Simulation summary

orthorhombic ordered Si₀.₅Ge₀.₅ (Imm2, orthorhombic), -2.25% biaxial strain in the (100) plane, other dimensions held by GGA-PBE → theoretical E_gap 0.29 eV; vs observed: Si0.5Ge0.5 (alloy, amorphous): optical gap = 1.45 eV (film, hydrogenated a-Si,Ge:H, about 50 at.% Ge, glow discharge, Tauc plot)
Ga3N2Bi (I-4m2) by GGA-PBE → cell volume per atom 17.6 A^3/atom
alpha-Sn, -1% biaxial strain in the (111) plane by GFN1-xTB (tight binding) → cell volume per atom 34.0 A^3/atom; vs observed: unstrained Sn (Fd-3m): volume = 34.19 Å³/atom (diffraction)
hexagonal ordered NiP₀.₅As₀.₅ (P6̄m2, hexagonal), +3% biaxial strain in the (0001) plane by PET-OMAD-S (machine-learned potential) → elastic strain energy 16.62 meV/atom, half-trace of the in-plane stress tensor (compression negative) 6.606 GPa
monoclinic ordered Mg₀.₁₂₅Cd₀.₈₇₅Se₀.₃₇₅Te₀.₆₂₅ (Cm, monoclinic) by PET-OMAD-S (machine-learned potential) → heat of formation -0.51 eV per atom
Cr3MoO12 (P4) by PET-MAD-S 1.6 (machine-learned potential) (remark: doubtful: it relaxed to a cell whose proportions differ from the given one's by over 8%) → lowest Γ-point phonon frequency excluding acoustic modes (imaginary reported as negative) -374.0 1/cm
Cu2O (Pn-3m) by GGA-PBEsol → cell volume per atom 12.6 A^3/atom; vs observed: volume = 12.97 Å³/atom (diffraction)
trigonal lithium strontium aluminum fluoride LiSrAlF₆ (P312, trigonal) by GGA-PBEsol → lowest Γ-point phonon frequency excluding acoustic modes (imaginary reported as negative) 94.32 1/cm
MnBi2Se4, sheet by GGA-PBEsol → electron affinity χ 4.59 eV
hexagonal AuCo₄In₃ intermetallic (P6̄m2, hexagonal), at 7.5 GPa by GGA-PBEsol → cell volume per atom 15.2 A^3/atom
fcc Ir (Fm-3m), at 12 GPa by r²SCAN → cell volume per atom 13.9 A^3/atom; vs observed: Ir (Fm-3m) at ambient pressure: volume = 14.15 Å³/atom (diffraction)
TiSi2O6 (C2), -1% biaxial strain in the (100) plane by GGA-PBEsol → unit-cell edge length a 9.428 angstrom, b-axis length 4.916 angstrom, lattice parameter c 5.631 angstrom, theoretical density 2.546 g cm⁻³, average nearest-neighbour interatomic distance 1.646 angstrom, minimum first-shell distance around Ti 1.801 angstrom
monoclinic yttrium gallium nitride YGa₃N₄ (C2/m, monoclinic) by GGA-PBE → cell volume per atom 11.4 A^3/atom
spinel Zr₃N₄, on the lattice of Sn3N4 by TPSS → theoretical E_gap 0.62 eV; vs observed: unstrained Zr3N4 (phase not stated): band gap = 2.2 eV (approximate value)
orthorhombic YCuS₂O₈ (Amm2, orthorhombic) by GGA-PBEsol → theoretical E_gap 2.16 eV
tetragonal calcium iron oxide CaFe₂O₄ (I4₁/amd, tetragonal) by MS2 → net magnetization 0.00 μB/atom
orthorhombic tantalum chromium silicide Ta₂CrSi₆ (C222, orthorhombic) by MACE-MPA-0 (machine-learned potential) → heat of formation -0.40 eV per atom
hexagonal BiTeBr (P6₃mc, hexagonal), on the lattice of BiTeCl by rVV10 (remark: without LO-TO splitting) → ω_max(Γ) 164 1/cm; vs observed: BiTeBr (ambient-pressure layered phase, BiTeI type, P3m1): highest zone-centre phonon = 152 cm⁻¹ (single crystal, 300 K, Raman spectroscopy)
Pb3GeSe4 (Pm-3m), on the lattice of Ba3GeSe4 by GGA-PBEsol → average nearest-neighbour interatomic distance 3.194 angstrom, mean Pb-site bond distance (CN = 6) 3.194 angstrom
K4SnS4 (P-43m), +1.5% biaxial strain in the (001) plane, other dimensions held by PBE0@PBE → theoretical E_gap 3.48 eV
monoclinic ordered YSc₀.₅Ga₀.₅N₂ (P2/m, monoclinic) by r²SCAN → G_Hill 99.92 GPa, E_Hill 253.0 GPa, Hill-averaged Poisson ratio 0.266, v_L (polycrystal) 7.399 km s⁻¹, isotropic aggregate V_S 4.177 km s⁻¹
vacancy-ordered double perovskite Cs2PtCl6 (Fm-3m) by HSE06@PBE → theoretical E_gap 3.41 eV; vs observed: optical gap = 2.16 eV (powder)
rhombohedral ordered Sc₀.₇₅In₀.₂₅N (R3̄m, rhombohedral), -1% biaxial strain in the (0001) plane by LAK → reciprocal of the direction-averaged inverse hole effective mass 0.422 m₀
monoclinic AlNbAs₂I₂ (P2/m, monoclinic) by PBE+D3(BJ) → average DOS within approximately ±0.2 eV of the Fermi level 0.570 states/eV per atom